Simulation summary

CHGNet 0.3.0 (machine-learned potential) gives fluorite-type CoSi2 (Fm-3m) (+1.2% biaxial strain in the (001) plane) an average volume per atom of 12.9 Å3/atom. In the lab, unstrained CoSi2 (Fm-3m) shows a volume of 12.87 Å³/atom (diffraction).
r2SCAN predicts that Ba2PbSnO6 (P4/mmm) has an average volume per atom of 15.0 Å3/atom.